Formula; Space group; Case; Method; Remark; Result; lab value
K2TlCl3; Immm, orthorhombic; -; DFT-LDA; -; theoretical direct band gap 3.776 eV; -
Al8NP7; P-4m2, tetragonal; -; HSE12; -; theoretical direct band gap 1.969 eV; -
MgZnCuInS4; I-4, tetragonal; under +6.75% shear between [001] and [110]; HSE06 hybrid DFT; -; theoretical direct band gap 2.113 eV; -
ordered RbIn0.5Ga0.5H2; Amm2, orthorhombic; -; HSE06 hybrid DFT; -; theoretical direct band gap 1.635 eV; -
LiZrPtIn; F-43m, cubic; +2% (001) biaxial strain, out-of-plane dimension fixed; PBEsol+SOC; -; theoretical direct band gap 1.386 eV; -
alpha-AgGaO2; R-3m; -1% biaxial strain in the (0001) plane; DD-r²SCANH; -; theoretical direct band gap 3.657 eV; unstrained AgGaO2 (β, cristobalite structure, Pna21): band gap = 2.18 eV
ordered Sn0.5Ge0.5Se0.5Te0.5; P2_1/m, monoclinic; uniaxially strained by -1% along [010]; DD-PBE0; doubtful: the step to a band edge, which was taken from another method's bands, may not hold here; theoretical direct band gap 0.698 eV; -
ordered CaS0.5Se0.5; R-3m, rhombohedral; -; r²SCAN-L; -; theoretical direct band gap 3.179 eV; -
ordered Ge0.125Si0.875; P-4m2, tetragonal; (001) plane strained biaxially by +3%; GFN1-xTB (tight binding); -; theoretical direct band gap 0.273 eV; -
ordered Ba0.5Sr0.25Ca0.25S; P2/m, monoclinic; uniaxially strained by +1.5% along [100]; sX-LDA; -; "theoretical direct band gap 2.567 eV; strain energy per atom 1.220 meV per atom; σ_uniaxial (tensile > 0) 1.075 GPa"; -
SrTiN2; P4/nmm; -; WC; -; theoretical direct band gap 0.729 eV; band gap = 1.63 eV (polycrystal, optical absorption edge)
Ba4SeS2Te; Pmmm; +1.5% uniaxial strain along [001], other dimensions held; HSE06 hybrid DFT; -; theoretical direct band gap 2.673 eV; -
rock-salt SrO; Fm-3m; -; GW (G₀W₀@LDA); -; theoretical direct band gap 5.473 eV; smallest direct gap = 5.79 eV (NaCl structure, 2 K, at X)
In4AlSb3As2; Imm2; on the lattice of Ga4AlSb3As2; HSE06 hybrid DFT; -; theoretical direct band gap 1.393 eV; -
Be2Si2PBi3; C2; -; HSE06 hybrid DFT; -; "theoretical direct band gap 0.890 eV; hole eff. mass (directional harmonic avg.) 0.160 m0"; -
cinnabar (HgS); P3221; +3% biaxial strain in the (0001) plane; r²SCAN+D3(BJ); doubtful: two programs disagree under rev-vdW-DF2; theoretical direct band gap 1.905 eV; unstrained HgS (P3121): band gap = 2.0 eV (red form)